Experiment gives PbO (Pbcm) a volume of 19.30 Å³/atom (diffraction). We ran r2SCAN+rVV10 on beta-PbO and found that its volume is 19.2 Å³/atom.